Computed values

rhombohedral Mo2CrMn3 intermetallic (R-3m, no. 166), +1% equibiaxial strain in (0001)
functional: DFT (r2SCAN)
volume per atom: 12.4 Å3/atom

orthorhombic TiRu3Al2 intermetallic (Cmmm, no. 65)
functional: rev-vdW-DF2
volume per atom: 13.9 Å3/atom

orthorhombic zirconium monosilicide (Cmcm, no. 63)
functional: MACE-MPA-0 (machine-learned potential)
remark: doubtful: it relaxed to a cell whose proportions differ from the given one's by over 8%
volume per atom: 20.1 Å3/atom
measured: volume 17.49 Å³/atom (diffraction)

orthorhombic MoCu3 intermetallic (Pmmm, no. 47)
functional: SG4
volume per atom: 12.5 Å3/atom

monoclinic ZrPb2 intermetallic (P21/m, no. 11)
functional: PET-OMAD-S (machine-learned potential)
volume per atom: 24.7 Å3/atom

cubic Ba3 Cl3 P1 (Pm-3m, no. 221)
functional: DFT (r2SCAN)
volume per atom: 37.3 Å3/atom

hexagonal yttrium copper zinc silicide Y3CuZn3Si2 (P-62m, no. 189)
functional: PET-OMat-S (machine-learned potential)
volume per atom: 18.9 Å3/atom

tetragonal mercury zinc telluride HgZn4Te5 (I-4m2, no. 119), at 4 gigapascals
functional: Stillinger-Weber (force field)
volume per atom: 27.4 Å3/atom

BaPt2Ga2 (I4/mmm)
functional: DFT (r2SCAN)
volume per atom: 21.4 Å3/atom

monoclinic Ge1 Li2 S1 Se3 Sn1 (Cm, no. 8), -0.8% equibiaxial strain in (100)
functional: DFT-PBEsol
volume per atom: 22.7 Å3/atom

orthorhombic CoCu3Al2 intermetallic (Cmmm, no. 65)
functional: DFT-PBEsol
volume per atom: 12.0 Å3/atom

Cd3PBrI2 (Pm), -0.75% uniaxial strain along [010]
functional: DFT-PBEsol
volume per atom: 34.2 Å3/atom